Simulation summary

With r2SCAN+rVV10, we obtain for YAlS3 in C2/c, #15 a density of 3.15 g/cm³, an energy above competing phases of 29 meV/atom and a cohesive energy of 5.29 eV/atom.
With r²SCAN, we obtain for Ba2HfZrN4 in P4/nmm, #129 a calculated least direct gap of 1.50 eV.
Calculations on IrPtGe2 in Pmn21, #31 with r²SCAN yield a bulk modulus of 182 GPa.
Calculations on Lu3Hf2N4 in C2/m, #12 with r²SCAN yield a bulk modulus of 183 GPa.
Calculations on ilmenite-type zinc metagermanate with r2SCAN+rVV10 yield an electrons' distance to the next band at their edge of 3.75 eV, a holes' least distance to the next band, among the states near their edge of 0.00 eV, a hole mass in the lightest direction of 1.76 mₑ, a hole mass in the heaviest direction of 4.51 mₑ, a distance from the holes' edge to the other spin's of 0.00 eV and a holes' distance to the next band at their edge of 0.35 eV.
With r2SCANh, we obtain for MoO3 in P63/m a volume of 15.3 Å³/atom. When MoO3 (Pnma) is measured, the volume is 12.68 Å³/atom (293 K, diffraction).
Calculations on Ni8Cu3Ga4Sn2Ge2 in R-3m, #166 with r²SCAN yield a shear modulus of 59 GPa and a Young's modulus of 157 GPa.
With r²SCAN, we obtain for 8H-SiC in P63mc a mean electron effective mass of 0.37 m_e. Experimentally, SiC (α, wurtzite, P63mc) has an electron mass of 0.6 m_e.
With an optimally tuned hybrid (PBE-based, with a spin-orbit correction), we obtain for CdAl2Te4 in Pmn21, #31 a calculated excess of the least direct gap over the band gap, by the optimally tuned hybrid of 0.00 eV.
Calculations on the (411) surface of NiCd4 in Im-3m (no spin) with r²SCAN yield a surface energy of 0.87 J/m2.
Calculations on K2HfO2(O2) in C2/c, #15 with HSE yield a calculated band gap of 5.42 eV.
With GGA-PBEsol, we obtain for NaYZr2N4 in R-3m, #166 a density of 5.55 g/cm³ and an energy above competing phases of 1 meV/atom.
With HSE, we obtain for KGdHfO4 in Pnma, #62 a calculated band gap of 5.63 eV.
With r²SCAN, we obtain for Na2HfTeO6 in P-31c, #163 a volume of 13.6 Å³/atom.
With r2SCAN+rVV10, we obtain for the GeAs2O7 (011) surface in P-1, #2 a semilocal ionisation energy of 9.85 eV and a semilocal electron affinity of 6.31 eV.
Calculations on a H_i center in Sb3AsS6 in Pmc21, #26 with the study of a defect (r2SCAN+rVV10, against HSE06's band edges) yield a defect's formation energy in mid-gap, under the growth that favours it of 0.35 eV.
Calculations on dibismuth trimolybdenum dodecaoxide (Bi2Mo3O12) in P21/c, #14 with derived from HSE06, and from the study of self-trapping (r2SCAN, with the carrier's self-interaction removed), with any spin-orbit correction yield a calculated band gap, with any spin-orbit shift, less the depth of the self-trapped electron's level of 1.95 eV.
Calculations on PbNb8O21 in P2/c with r²SCAN yield a shear modulus of 60 GPa and a Young's modulus of 155 GPa.
With r²SCAN, we obtain for AlTaN2 in P63/mmc a formation energy of -1.38 eV/atom.
Calculations on TmMoO4Cl in C2/m with HSE (remark: 4f levels left out) yield a calculated band gap of 3.73 eV.
With r2SCAN+rVV10, we obtain for a V_Se[0] center in Sr3LaAsTe2Se in R3m, #160 (Se-rich) a formation energy of 5.22 eV.
With r²SCAN, we obtain for Rb2HgH4 in P21/m, #11 a hole self-trapping energy of 1.49 eV and a depth of the self-trapped hole's level of 3.54 eV.
With r²SCAN, we obtain for LaCu3Rh4O12 in Im-3 a formation energy of -1.27 eV/atom.
With r²SCAN, we obtain for the ThCoAlH2 (10-12) surface in P63/mmc, #194 a surface energy of 1.28 J/m2.